Calculated properties

DFT-PBEsol predicts that GeSi2N4 (Pm) (+2.4% biaxial strain in the (001) plane) has a d_max from N to its first coordination shell of 1.853 angstrom and a lattice strain Δd/d_0 of the (001) planes of -1.903 %. DFT-PBEsol predicts that NbSiC₂ (R3m) has a lattice parameter a of 3.187 angstrom, a c of 16.57 angstrom, a calculated density of 4.956 g/cm3 and an average nearest-neighbor distance of 1.955 angstrom. DFT-r2SCAN predicts that IrSn4 (Ccce) (remark: doubtful: it includes the strain energy of another functional's geometry) has a formation enthalpy of -0.17 eV atom⁻¹. AM05 gives Ti₂PtNiSi₂ (P2₁/m) a theoretical band gap E_g of 0.00 eV. DFT-PBEsol gives ZrTaC₂ (Pmm2) (-0.75% biaxial strain in the (001) plane) a lattice parameter a of 3.193 angstrom, a b-axis length of 4.503 angstrom, a c of 9.710 angstrom, a calculated density of 10.57 g/cm3, an average nearest-neighbor distance of 2.241 angstrom and a shortest C–neighbor distance in the first coordination shell of 2.225 angstrom. DFT (LDA) predicts that K2BiAsSnS6 (P3) (+1% biaxial strain in the (0001) plane) has an orientationally averaged effective hole mass (harmonic average) of 0.818 m0, a strain energy per atom of 1.200 meV atom⁻¹ and an average in-plane stress (tensile positive) of 0.809 GPa. DFT-PBEsol predicts that ordered Hf₀.₄Zr₀.₆O₂ (R-3m) (+3% biaxial strain in the (0001) plane) has a lattice parameter a of 3.677 angstrom, a c of 42.22 angstrom, a calculated density of 7.968 g/cm3, an average nearest-neighbor distance of 2.142 angstrom, a shortest O–neighbor distance in the first coordination shell of 2.123 angstrom and a d_max from O to its first coordination shell of 2.230 angstrom. DFT (LDA) gives HfNbN₂ (P3m1) a D(E) averaged from about 0.2 eV below to about 0.2 eV above E_F of 0.679 states/eV per atom and a mean carrier speed at the Fermi energy of 2.827 10⁵ m/s. DFT (LDA) predicts that mercuric bromide (P4₂/nmc) (remark: without LO-TO splitting) has a highest phonon wavenumber at q = 0 (without LO–TO splitting) of 169 cm-1. PET-OMat-S (machine-learned potential) gives orthorhombic MgSiN2 (Pna21) (-1.2% uniaxial strain along [010]) a strain energy per atom of 1.058 meV atom⁻¹ and a uniaxial stress (tension positive) of -2.643 GPa. DFT-PBEsol gives Pd₃Fe (R-3m) (on the lattice of Ni3Fe) an average nearest-neighbor distance of 2.402 angstrom and a Pd-site bond length averaged over the 12 nearest neighbours of 2.477 angstrom. GW (G₀W₀@PBE) predicts that In₂GaAlO₆ (P-6m2) has a theoretical band gap E_g of 3.44 eV. PET-OMat-S (machine-learned potential) gives Ce₂HfO₆ (Immm) (+3% uniaxial strain along [100], other dimensions held) a strain energy per atom of 9.518 meV atom⁻¹ and a uniaxial stress (tension positive) of 7.765 GPa. In experiments on ZnSiAs2 (I-42d), the melting point is 1311 K (chalcopyrite). DFT-PBEsol predicts that chalcopyrite zinc silicon arsenide has a melting temperature T_m of 1066 K. HSEsol gives a sheet of Ge2PBr (-2% biaxial strain in its plane) a theoretical minimum vertical band gap of 1.759 eV. DFT (LDA) predicts that Ge₂SiC (P3m1) (at 1.5 GPa) has a D(E) averaged from about 0.2 eV below to about 0.2 eV above E_F of 0.425 states/eV per atom and a mean carrier speed at the Fermi energy of 6.168 10⁵ m/s. PBE+D3 predicts that LiAsSe2 (Cc) has a formation enthalpy of -0.60 eV atom⁻¹. HSE06@PBE gives YInAl₂N₄ (P2/m) a theoretical minimum vertical band gap of 2.628 eV. Experimentally, MgCl2 (R-3m) has a band gap of 7.5 eV (estimated from Cl K X-ray emission and absorption spectra). HSE06@PBE gives magnesium chloride (P4₂/mnm) a theoretical minimum vertical band gap of 5.959 eV. DFT-PBE predicts that MgCdZn₂O₄ (Amm2) has a lattice parameter a of 3.355 angstrom, a b-axis length of 7.994 angstrom, a c of 8.369 angstrom, a calculated density of 4.905 g/cm3, an average nearest-neighbor distance of 2.015 angstrom and a shortest Zn–neighbor distance in the first coordination shell of 1.994 angstrom. DFT-r2SCAN predicts that TiNbRu₄IrAl₃ (Amm2) (-2.25% biaxial strain in the (100) plane) has a strain energy per atom of 19.62 meV atom⁻¹ and an average in-plane stress (tensile positive) of -9.536 GPa. DFT-PBE gives antiperovskite Co₃InN a formation enthalpy of -0.05 eV atom⁻¹. DFT-PBE predicts that Cs₂Ni₂Cl₃I₃ (Cm) (+1% uniaxial strain along [001]) has a magnetic moment per atom of 0.40 μB/atom. DFT-PBE gives Fe₆ZnSi (P2/m) (-1.6% uniaxial strain along [100]) a lattice parameter a of 2.477 angstrom, a b-axis length of 7.780 angstrom, a c of 4.975 angstrom, a calculated density of 7.617 g/cm3, an average nearest-neighbor distance of 2.439 angstrom and a shortest Zn–neighbor distance in the first coordination shell of 2.470 angstrom. DFT-HSE06 predicts that Y₂GeSiO₇ (Cm) has a theoretical minimum vertical band gap of 6.147 eV. In the lab, unstrained C (diamond, Fd-3m) shows a band gap of 5.4 eV (298 K). GW (G₀W₀@PBE) gives C (Fd-3m) (+5.4% shear strain between [110] and [001]) a theoretical band gap E_g of 5.14 eV. In experiments on LiNbO3 (R3c), a = 5.147, c = 13.862 Å (hexagonal) and the density is 4.64 g/cm³ (298 K). DFT-PBE gives ferroelectric lithium niobate a lattice parameter a of 5.190 angstrom, a c of 14.02 angstrom, a calculated density of 4.506 g/cm3 and an average nearest-neighbor distance of 1.924 angstrom. DFT-r2SCAN predicts that Ca₂ScTe₃F (I4mm) (at 3 GPa) has a theoretical band gap E_g of 0.82 eV. DFT-PBE predicts that hcp Nb (P63/mmc) has a D(E) averaged from about 0.2 eV below to about 0.2 eV above E_F of 1.336 states/eV per atom and a mean carrier speed at the Fermi energy of 5.063 10⁵ m/s. DFT-r2SCAN gives Na₂TaBiO₆ (P4/mmm) (+2% uniaxial strain along [100]) (remark: doubtful) a D(E) averaged from about 0.2 eV below to about 0.2 eV above E_F of 0.118 states/eV per atom. DFT-PBE predicts that Ta₂VO₆ (P-42₁m) has a calculated density of 8.009 g/cm3, an average nearest-neighbor distance of 1.962 angstrom, a lattice parameter a of 4.790 angstrom and a c of 9.197 angstrom. DFT-PBE gives Cd2SnGeO6 (R3) a lattice parameter a of 5.464 angstrom, a c of 13.65 angstrom, a calculated density of 7.226 g/cm3, an average nearest-neighbor distance of 2.010 angstrom, a shortest Sn–neighbor distance in the first coordination shell of 2.073 angstrom and a d_max from Sn to its first coordination shell of 2.119 angstrom.